ScAl5N6 (#146); DFT (PBEsol) (remark: without LO-TO splitting); highest zone-center phonon frequency: 742 cm-1
Na2BiSbO6 (#146), (0001) plane strained biaxially by -1%; SCAN (remark: doubtful: the cell isn't fully relaxed); mean electron effective mass: 0.45 m_e
Cu2InAlO4 (P2/m); r2SCAN meta-GGA; calculated band gap: 1.23 eV
ordered Cs0.5K1.5Se3 (#8); PET-MAD-S 1.6 (machine-learned potential); bulk modulus: 16 GPa
2H-GaSb, 2 GPa; LAK; calculated smallest direct gap: 0.420 eV; vs observed: GaSb (P63mc): band gap = 0.84 eV (nanostructure, monochromated valence EELS onset)
K2AgF4 (#139); DFT (PBEsol); density of states within about 0.2 eV of the Fermi level: 0.396 states/eV per atom
Co8GeN (#111); PET-OMat-S (machine-learned potential); lowest optical phonon at the zone centre (negative if imaginary): -63.51 cm⁻¹
ordered Zr0.8Ti0.2N (#12); rVV10 (remark: doubtful: it includes the strain energy of another functional's geometry); formation energy: -1.77 eV/atom
ZrVH4 (#166); DFT (PBEsol); net magnetic moment: 0.00 μB/atom
cinnabar HgTe, (0001) plane strained biaxially by +1%; HSE06@PBE; calculated smallest direct gap: 1.324 eV; vs observed: unstrained HgTe (zincblende, F-43m): band gap = 0.0 eV (298 K, zero-gap, direct)
In4SbBi3 (#38); SevenNet-l3i5 (machine-learned potential); volume: 31.1 Å³/atom
Li2Sb2O3Te3 (#146), -3% uniaxial deformation along [0001], cell otherwise fixed; DFT (PBEsol); density of states within about 0.2 eV of the Fermi level: 0.093 states/eV per atom; energy relative to the unstrained cell: 5.107 meV/atom; uniaxial stress, positive in tension: -2.527 GPa
ReFeAs (#189), 7.5 GPa; DFT (PBEsol); net magnetic moment: 0.08 μB/atom
LiScCo4Se8 (#216); DFT-LDA; mean electron effective mass: 0.45 m_e
PtNi3Ge4 (#6); MACE-MPA-0 (machine-learned potential); volume: 14.6 Å³/atom
CaMgPt6O8 (#200), (110) plane strained biaxially by +2%; DFT (PBE); density: 11.33 g/cm³; mean distance to the nearest neighbour: 2.106 Å; shortest distance from Ca to its first shell of neighbours: 2.543 Å; longest distance from Ca to its first shell of neighbours: 2.727 Å; strain normal to the (110) plane: -2.666 %
α-Pt2Si; DFT (PBEsol); resistivity times mean free path, ρλ (in the basal plane): 17.71 10⁻¹⁶ Ω m²; resistivity times mean free path, ρλ (along c): 6.537 10⁻¹⁶ Ω m²
MnFe (#123); DFT (PBEsol) (remark: doubtful); density of states within about 0.2 eV of the Fermi level: 1.480 states/eV per atom; mean Fermi velocity: 3.243 10⁵ m/s
TiMn5Sn2 (Amm2), -1.5% biaxial strain in the (100) plane; PET-OMat-S (machine-learned potential); energy relative to the unstrained cell: 4.396 meV/atom; mean in-plane stress, positive in tension: -3.358 GPa
rocksalt CsCl; r2SCAN meta-GGA; melting point: 787.8 K; vs observed: melting point = 918 K (evaluated literature value)
Y3Sc3FeSb2 (#38), ε_[010] = +2%, uniaxial; r2SCAN meta-GGA; longest distance from Fe to its first shell of neighbours: 2.895 Å; mean transverse strain: -0.510 %
CaCd2P2 (#164), (0001) plane strained biaxially by +1%; PET-OMat-S (machine-learned potential); energy relative to the unstrained cell: 1.803 meV/atom; mean in-plane stress, positive in tension: 1.254 GPa
LiZnN (F-43m), +0.8% biaxial strain in the (110) plane; DFT (PBEsol); volume: 9.7 Å³/atom; vs observed: unstrained LiZnN (F-43m): volume = 9.67 Å³/atom (diffraction)
Ge3C (#186); PET-OMat-S (machine-learned potential); volume: 17.6 Å³/atom